First-principles data

## rutile O2Ti
r2SCAN+D3 results
theoretical direct gap E_g^dir: 2.23 eV
expt.: smallest direct gap 3.2 eV (rutile)

## corundum-type Cr2O3
HSE06+D3 results
theoretical direct gap E_g^dir: 4.62 eV
expt.: Cr2O3 (corundum, R-3c): smallest direct gap 3.2 eV (film, 300 K, UV-Vis-IR absorption)

## BaV2O6·H2O [P212121]
PBE+D3 results
theoretical direct gap E_g^dir: 3.14 eV

## B1 CaTe
B3LYP results
theoretical direct gap E_g^dir: 4.06 eV

## IrS2 [Pnma]
HSEsol results
theoretical direct gap E_g^dir: 1.44 eV
expt.: optical gap 0.9 eV (300 K, direct)

## half-Heusler LiPZn
rVV10 results
theoretical direct gap E_g^dir: 1.30 eV

## CuIn3K2Se6 [C2/c]
HSE06 results
theoretical direct gap E_g^dir: 1.83 eV

## spinel FeO4V2
B3LYP results
theoretical direct gap E_g^dir: 2.33 eV